GGA-PBE predicts that infinite-layer CaCoO$_2$ (space group P4/mmm, #123) has a volume per atom of 12 Å3/atom.
Stillinger-Weber (force field) predicts that Cd$_2$ZnSeTe$_2$ (space group P3m1, #156) ((10$\bar{1}$0)-plane biaxial strain: -0.8%) has a volume per atom of 29 Å3/atom.
r2SCAN+rVV10 predicts that Sn$_3$SiC$_2$ (space group P3m1, #156) has a volume per atom of 19 Å3/atom.
AM05 predicts that zinc-blende SiGe has a volume per atom of 21 Å3/atom.
PET-OMAD-S (machine-learned potential) gives K$_3$ClBr$_2$ (space group P3m1, #156) (P3m1 ordering, 31% unlike pairs) a volume per atom of 34 Å3/atom.
GGA-PBEsol predicts that Sn3Ge3N8 (space group P-6) (+1% uniaxial strain along [1-100]) has a volume per atom of 14 Å3/atom.
PET-MAD-S 1.6 (machine-learned potential) gives La$_2$Ag$_3$Pd$_3$Al$_4$ (space group Amm2, #38) ((100)-plane biaxial strain: -1.6%) a volume per atom of 19 Å3/atom.
GGA-PBEsol predicts that TaNb$_4$N$_5$ (space group Amm2, #38) ((010)-plane biaxial strain: +2.4%) has a volume per atom of 11 Å3/atom.
GGA-PBEsol gives Pb$_5$C$_4$Ge (space group R3m, #160) a volume per atom of 21 Å3/atom.
Experimentally, unstrained Nb2O5 (C2/c) has a volume of 11.91 Å³/atom (diffraction). GGA-PBEsol gives niobium pentoxide (space group Pmmn, #59) ((010)-plane biaxial strain: -1%) a volume per atom of 14 Å3/atom.
In the lab, unstrained SiZrO4 (I41/amd) shows a volume of 10.90 Å³/atom (diffraction). SevenNet-l3i5 (machine-learned potential) gives SiZrO$_4$ (space group I$\bar{4}$m2, #119) ((001)-plane biaxial strain: -3.6%) a volume per atom of 11 Å3/atom.
SevenNet-0 (machine-learned potential) predicts that TaWCN (space group Cm, #8) (uniaxial [010] strain of +1.5%) has a volume per atom of 11 Å3/atom.
Measurements on unstrained Ge (Fd-3m) find a volume of 22.64 Å³/atom (298 K, diffraction). LAK gives hexagonal-diamond germanium (space group P6$_3$/mmc, #194) ((0001)-plane biaxial strain: +2.4%) a volume per atom of 25 Å3/atom.
GGA-PBEsol predicts that In4N3As (space group Pmm2) (at 10 GPa) has a volume per atom of 17 Å3/atom.
GGA-PBE predicts that Sn3Pb3Si2 (space group P3m1) has a volume per atom of 34 Å3/atom.
MACE-MPA-0 (machine-learned potential) predicts that Sb$_2$V$_2$P$_3$Cl$_3$ (space group Pmm2, #25) (under 1 GPa pressure) has a volume per atom of 23 Å3/atom.
Experimentally, unstrained LuRu3B2 (P6/mmm) has a volume of 12.88 Å³/atom (diffraction). r²SCAN predicts that LuRu$_3$B$_2$ (space group P6/mmm, #191) ((0001)-plane biaxial strain: -3%) has a volume per atom of 12 Å3/atom.
RPBE+D3 gives Al$_4$SbAs$_3$ (space group P3m1, #156) a volume per atom of 25 Å3/atom.
PBEsol+D3(BJ) gives GaBNAs (space group P$\bar{6}$m2, #187) (under 1.5 GPa pressure) (remark: doubtful: it relaxed to a cell whose proportions differ from the given one's by over 8%) a volume per atom of 15 Å3/atom.
PET-OMat-S (machine-learned potential) predicts that SnSi7C4Ge4 (space group P3m1) (+0.8% biaxial strain in the (0001) plane) has a volume per atom of 17 Å3/atom.
When PbHfO3 (Pbam) is measured, the volume is 13.97 Å³/atom (diffraction). GGA-PBEsol gives lead hafnate (space group Amm2, #38) a volume per atom of 14 Å3/atom.
Experimentally, Sb (Pm-3m) has a volume of 31.55 Å³/atom (diffraction). r2SCAN+D4 gives simple cubic antimony a volume per atom of 29 Å3/atom.
GFN1-xTB (tight binding) gives CoNiSi4 (space group P4/mmm) (-0.75% uniaxial strain along [001]) a volume per atom of 14 Å3/atom.
PBE+D3(BJ) gives Re$_3$SSe$_4$Te (space group Cm, #8) a volume per atom of 20 Å3/atom.